HfNbZrTiO₈ (No. 82), (001)-plane biaxial strain: +2.4% / SevenNet-l3i5 (machine-learned potential) / volume per atom: 11.6 Å³ per atom
cubic CaTiO3 (Pm-3m) / DFT (LDA) (remark: doubtful) / hole effective mass (harmonic mean over directions): 1.105 m_e
Sc2InAlO6 (R3) / RPBE / volume per atom: 11.6 Å³ per atom
AlB₃N₄ (No. 38) / HSE06@PBE / computed lowest direct bandgap: 4.374 eV
W15Co (Pm-3m) / DFT-PBE / DOS within ~0.4 eV of EF: 0.621 states/eV per atom / spin polarization near the Fermi level: -6.52 % / maximum atom-resolved spin moment: 1.328 μ_B
Zn₂SmNd (No. 225) / DFT-PBEsol / heat of formation: -0.27 eV/atom
Au₃In₄Sn₂ (No. 164), +2.25% [0001] uniaxial strain / DFT-r2SCAN / a-axis lattice constant: 4.617 Å / cell parameter along the c axis: 11.88 Å / mass density: 9.750 g/cm^3 / mean nearest-neighbour (NN) spacing: 2.857 Å / min. Sn–1NN distance: 2.879 Å / longest Sn–neighbour distance in the first coordination sphere: 2.912 Å
MgZnTe₂ (No. 156) / DFT-r2SCAN / hole effective mass (harmonic mean over directions): 0.345 m_e
BN (boron nitride) (No. 42), (010)-plane biaxial strain: -2.4% / optB88-vdW / volume per atom: 8.4 Å³ per atom; vs measured: unstrained BN (F-43m): volume 5.91 Å³/atom (diffraction)
Sn₃Ge₅Se₇Te (No. 6), applied [100]–[010] shear of +1.8% / DFT (LDA) (remark: doubtful: the k-points may have missed a band edge, or a crossing of bands) / electron effective mass: 0.19 m_e
TiPBr (No. 187) / vdW-DF2 (remark: doubtful: the gap is so narrow that the bands may be crossed or inverted) / computed bandgap energy: 0.13 eV
PbZnSSe (No. 123) / DFT-PBEsol / volume per atom: 22.3 Å³ per atom
Cd₃SeTe₂ (No. 5), (001)-plane biaxial strain: +1.5% / DFT-PBEsol / a-axis lattice constant: 7.656 Å / lattice constant b: 4.564 Å / cell parameter along the c axis: 9.905 Å / mass density: 6.443 g/cm^3 / mean nearest-neighbour (NN) spacing: 2.760 Å / min. Te–1NN distance: 2.821 Å
Ru₂PtNiGe₄ (No. 6), (001)-plane biaxial strain: +0.8% / MACE-MPA-0+D3(BJ) (machine-learned potential) / volume per atom: 14.8 Å³ per atom
Sr2PbZrO6 (P4/mmm) / MACE-MPA-0 (machine-learned potential) / heat of formation: -2.56 eV/atom
Co2AlNi (Pmmm) / DFT-PBE / mass density: 7.405 g/cm^3 / mean nearest-neighbour (NN) spacing: 2.489 Å / a-axis lattice constant: 2.601 Å / lattice constant b: 3.435 Å / cell parameter along the c axis: 5.108 Å / average nearest-neighbor distance at the 12-coordinate Al site: 2.543 Å